{"compound": "potassium molybdate (K2MoO4)", "space_group": "No. 227", "method": "r2SCAN+rVV10", "volume [Å³/atom]": 17.1, "experiment": "K2MoO4 (C2/m): volume = 18.21 Å³/atom (diffraction)"}
{"compound": "AlSbO3", "space_group": "R-3", "method": "HSE06", "calculated least direct gap [eV]": 4.74}
{"compound": "Cu6Ge4Si6P12S", "space_group": "No. 217", "method": "HSE06", "calculated least direct gap [eV]": 1.52}
{"compound": "Re21Ti5Si3", "space_group": "No. 160", "system": "element: Si", "method": "r2SCAN", "surface energy of the lowest termination of the easiest face [J/m²]": 2.33, "share of Si in the easiest face as seen from above [%]": 43}
{"compound": "RuNa2O3", "space_group": "No. 15", "method": "HSE06", "calculated band gap [eV]": 2.14}
{"compound": "B2 GaCo", "method": "r2SCAN", "energy of the cheapest swap of two unlike atoms [eV]": 2.24}
{"compound": "Al3TlRbCs3S8", "space_group": "No. 9", "system": "beryllium substituting for aluminum", "method": "r2SCAN, against HSE06's band edges", "defect's deepest level, from the nearer band edge [eV]": 1.36, "defect's acceptor level, above the valence-band top [eV]": 1.38}
{"compound": "AlCuPd2(111) slab", "space_group": "No. 225", "method": "r2SCAN", "surface energy [J/m2]": 1.73}
{"compound": "rhombohedral Sb2Te3", "space_group": "R-3m", "method": "rev-vdW-DF2", "volume [Å³/atom]": 32.8, "experiment": "volume = 31.97 Å³/atom (302 K, diffraction)"}
{"compound": "Mg4As2Te", "space_group": "No. 119", "method": "HSE06+D3", "calculated band gap [eV]": 2.32}
{"compound": "AgCuPt2Sr5Sb4Cl2", "space_group": "No. 160", "method": "r2SCAN+rVV10", "mean surface energy of the equilibrium shape [J/m²]": 0.40, "share of the equilibrium shape on its main form of face [%]": 70, "flatness of the equilibrium shape": 4.21, "elongation of the equilibrium shape": 1, "sphericity of the equilibrium shape": 0.65, "formation energy of a 5 nm particle [eV per atom]": -1.196}
{"compound": "ordered Ga0.5Al0.5N", "space_group": "No. 26", "system": "beryllium substituting for aluminum", "method": "derived from HSE06, and from the study of a defect (r2SCAN, against HSE06's band edges, with one trapped carrier's self-interaction removed)", "distance of the dopant's acceptor level from the nearer band edge [eV]": 0.94}